SevenNet-l3i5 (machine-learned potential) run on IrPdNi2Si2 [P4mm] finished: E_f = -0.61 eV/atom
HSE06+D3 run on SnH4 [C2/c] finished: unit-cell parameter a = 9.117 Å, unit cell dimension c = 9.006 Å, volumetric mass density = 2.459 g/cc, avg. NN distance r_NN = 1.704 Å, cell angle beta (conventional cell) = 119.6 deg, minimum distance from H to its nearest neighbors = 1.704 Å [measured: a = 8.874, b = 4.547, c = 8.757 Å (5 K, neutron powder diffraction, on the paper's own axes)]
HISS run on ScHgGaAl [Pmmm] finished: lowest optical phonon frequency at Γ (imaginary shown as negative) = 82.50 cm⁻¹
DSH run on BaZrV2O8 [P-3m1] finished: calculated minimum direct band gap = 6.237 eV
PET-OMat-S (machine-learned potential) run on Sr2Au2GeSi [P4mm] finished: lowest optical phonon frequency at Γ (imaginary shown as negative) = 34.66 cm⁻¹
PET-OMat-S+D3(BJ) (machine-learned potential) run on GeBiTe3 [R-3] finished: E_f = -0.14 eV/atom
r2SCAN run on AlB [R-3m] (remark: without LO-TO splitting) finished: ω_max(Γ) = 1019 cm⁻¹
r2SCAN run on IrNiCu [I4mm], at 5 GPa finished: unit-cell parameter a = 2.612 Å, unit cell dimension c = 10.51 Å, volumetric mass density = 14.56 g/cc, avg. NN distance r_NN = 2.501 Å, minimum distance from Cu to its nearest neighbors = 2.491 Å, distance from Cu to its farthest first-shell neighbor = 2.629 Å